{"compound": "LiCuCdSiSe4", "space_group": "Pc, no. 7", "method": "HSE06", "computed band gap E_g [eV]": 2.4}
{"compound": "Heusler alloy Ru2TiGe", "system": "start: HSE06", "method": "GW (G0W0 from HSE06)", "computed band gap E_g [eV]": 0.3}
{"compound": "TlAl7P8S32", "space_group": "P-4, no. 81", "method": "HSE06+D3", "computed band gap E_g [eV]": 3.1}
{"compound": "MgNi2Au13CdIn", "space_group": "P3, no. 143", "method": "r²SCAN", "computed band gap E_g [eV]": 0.0}
{"compound": "PbTiGe4O12", "space_group": "P-31m, no. 162", "method": "HSE06", "computed band gap E_g [eV]": 2.9}
{"compound": "NaNdO2", "space_group": "I4_1/amd, no. 141", "method": "HSE06", "remark": "4f levels left out", "computed band gap E_g [eV]": 4.9}
{"compound": "PtAu18Al18S35", "space_group": "P3m1, no. 156", "method": "B3LYP", "computed band gap E_g [eV]": 3.1}
{"compound": "Zn2Rh3O8", "space_group": "R-3m, no. 166", "method": "HSE06", "computed band gap E_g [eV]": 1.4}
{"compound": "Ga32As8P23N", "space_group": "I222", "method": "r2SCANh", "computed band gap E_g [eV]": 1.6}
{"compound": "CsBa6HfRu4O18", "space_group": "P3m1, no. 156", "method": "HSE06", "computed band gap E_g [eV]": 1.2}
{"compound": "Hf2BeGe3Se", "space_group": "P4/nmm, no. 129", "method": "r²SCAN", "computed band gap E_g [eV]": 0.0}
{"compound": "HgGa2O4", "space_group": "Fd-3m, no. 227", "method": "HSE06", "computed band gap E_g [eV]": 2.2}
{"compound": "LaAg3Al4O12", "space_group": "Im-3, no. 204", "method": "HSE06", "computed band gap E_g [eV]": 2.7}
{"compound": "CsGaGe4Se10", "space_group": "I-4", "method": "evGW0", "computed band gap E_g [eV]": 3.7}
{"compound": "LaOSe", "space_group": "Cmce, no. 64", "method": "QSGW", "computed band gap E_g [eV]": 2.1}
{"compound": "Hf2TeS3", "space_group": "C2/m, no. 12", "method": "HSE06", "computed band gap E_g [eV]": 0.5}
{"compound": "calcium stannate", "space_group": "Pnma, no. 62", "method": "HSE06", "computed band gap E_g [eV]": 4.2, "expt.": "band gap = 4.4 eV (powder, diffuse reflectance)"}
{"compound": "Be2Ga5P5Se2", "space_group": "Pmn2_1, no. 31", "method": "HSE06", "computed band gap E_g [eV]": 2.2}
{"compound": "CuZnAl2GeSi2BN8", "space_group": "Pc", "method": "HSE06", "computed band gap E_g [eV]": 3.8}
{"compound": "Ga7As3O18", "space_group": "P-1, no. 2", "method": "HSE06", "computed band gap E_g [eV]": 3.6}
{"compound": "MgAl2HfN4", "space_group": "R-3m, no. 166", "method": "HSE06", "computed band gap E_g [eV]": 2.9}
{"compound": "RbLiO", "space_group": "P2_1/m, no. 11", "method": "HSE06", "computed band gap E_g [eV]": 3.1}
{"compound": "Ge7SiO16", "space_group": "Pmmm", "method": "HSE06", "computed band gap E_g [eV]": 4.1}
{"compound": "Ce2Mn2C3", "space_group": "C2/m, no. 12", "method": "PBEsol", "computed band gap E_g [eV]": 0.0}